formula, space group, experiment, theory, result
Al2SrH2, P-3m1, volume = 16.75 Å³/atom (diffraction), r2SCAN, volume 17 Å³/atom
Y3MgO, Pm-3m, -, r2SCAN, colour CIELAB (L*) 77; colour CIELAB (a*) -7; colour CIELAB (b*) 0.00; colour CIELAB (C*) 7
CeTl3Br7, Cm, -, r2SCAN+rVV10, "electrons per atom (filled shells, Br 4p) 5.3; band centre from the valence band top (filled shells, Br 4p) -1.63 eV"
SrPb2As2, R-3m, -, r2SCAN+rVV10, field gradient Vzz (As) -5.36 ×10²¹ V/m²; field gradient's asymmetry (As) 0.00; quadrupole coupling size (As) 40.3 MHz; highest NQR line (As) 20.1 MHz
Ti3Te3S, P2_1/m, -, r2SCAN, states at Fermi level with spin-orbit coupling 0.44 per eV per atom
Mn2Ti3SnP6O24, R3, -, r2SCAN+U, calculated band gap 0.7 eV
Ag3Au6In, P21/m, -, r2SCAN, resistivity times mean free path along worst axis 13.3 ×10⁻¹⁶ Ω m²
PtIr4V5, P4/mmm, -, r2SCAN, volume 14 Å³/atom